Computed values

1. layered LiNiO2 in R-3m, +0.75% biaxial strain in the (0001) plane: GGA-PBE V/N 8.7 A^3/atom
2. TiAl in P2/m, +4.5% shear strain between [001] and [010]: GGA-PBEsol N(E) within ~0.2 eV of E_F 0.720 states/eV per atom, ΔE vs. the undeformed cell 9.724 meV per atom, shearing stress 4.286 GPa
3. trigonal Ge5C in No. 156: GGA-PBEsol V/N 19.2 A^3/atom
4. rock-salt CaTe in Fm-3m, +2% uniaxial strain along [001], other dimensions held: r²SCAN lowest zone-centre optic mode frequency (negative when imaginary) 135.4 cm⁻¹
5. Bi4MnFe7O18 in P1: PBE+U V/N 14.2 A^3/atom
6. hexagonal CuNi4La in No. 187, +1.5% uniaxial strain along [0001], other dimensions held: GGA-PBE N(E) within ~0.2 eV of E_F 0.945 states/eV per atom, electron spin polarization in an energy window around E_F -31.54 %, largest atomic spin magnetic moment 0.162 μB
7. Mg2CeLa in Fm-3m: GGA-PBEsol V/N 28.5 A^3/atom
8. monoclinic Li5In3O4 in No. 8: MACE-MPA-0 (machine-learned potential) (remark: without LO-TO splitting) highest-frequency Γ mode without LO–TO splitting 690 cm⁻¹
9. Co2PdNi in R-3m, -2% biaxial strain in the (0001) plane: GGA-PBEsol out-of-plane strain normal to (0001) 1.360 %
10. stannite SnZnCu2Se4, +0.5% biaxial strain in the (100) plane: GGA-PBEsol ΔE vs. the undeformed cell 0.207 meV per atom, average in-plane stress (tensile positive) 0.332 GPa
11. monoclinic Ga4InAlP4As2 in No. 8, -2% biaxial strain in the (100) plane: GGA-PBEsol (remark: doubtful) electron effective mass m* 0.30 m0
12. Zn3In2S6 in P3m1, +2.4% biaxial strain in the (0001) plane: r2SCAN+D4 V/N 21.9 A^3/atom; vs measured: unstrained Zn3In2S6 (P3m1): volume 22.29 Å³/atom (diffraction)
13. monoclinic MoTiS3 in No. 11, -1.5% biaxial strain in the (001) plane: MACE-MPA-0 (machine-learned potential) V/N 16.6 A^3/atom
14. trigonal V2Hf3Se8Te2 in No. 156, -0.75% uniaxial strain along [1-100]: PBE+D3(BJ) mean lateral strain ε_lat 0.188 %
15. tetragonal ordered Sn0.5Ge0.5Se0.5Te0.5 in No. 99, -1.5% uniaxial strain along [100]: GGA-PBEsol ΔE vs. the undeformed cell 1.006 meV per atom, uniaxial stress σ (positive in tension) -0.784 GPa
16. B1 NaI: GGA-PBEsol V/N 32.9 A^3/atom; vs measured: volume 33.90 Å³/atom (diffraction)
17. trigonal ordered TiSSe0.5Te0.5 in No. 156: vdW-DF-cx (remark: doubtful: it includes the strain energy of another functional's geometry) formation energy per atom -1.26 eV/atom
18. orthorhombic HfGeTi2O8 in No. 25, +2.25% shear strain between [010] and [001]: PBE+D3(BJ) electron effective mass m* 0.56 m0
19. zinc-blende GeC in F-43m, +3% biaxial strain in the (001) plane: GFN1-xTB (tight binding) (remark: doubtful) electron effective mass m* 0.31 m0
20. hexagonal TiB2: r²SCAN V/N 8.5 A^3/atom; vs measured: volume 8.55 Å³/atom (diffraction)
21. hexagonal ReSSe in No. 186: PBE+D3(BJ) formation energy per atom -0.25 eV/atom
22. monoclinic ordered In0.5Ga0.5AlO3 in No. 8, +1.5% biaxial strain in the (100) plane: HSE06@PBE calculated band gap 4.45 eV
23. tetragonal Sn4Au3InCu4 in No. 99, +1.6% biaxial strain in the (001) plane: PET-OMAD-S (machine-learned potential) V/N 18.7 A^3/atom
24. TaRuSi in Ima2, +2% biaxial strain in the (001) plane, other dimensions held: r²SCAN N(E) within ~0.4 eV of E_F 0.671 states/eV per atom, ΔE vs. the undeformed cell 19.45 meV per atom, average in-plane stress (tensile positive) 10.32 GPa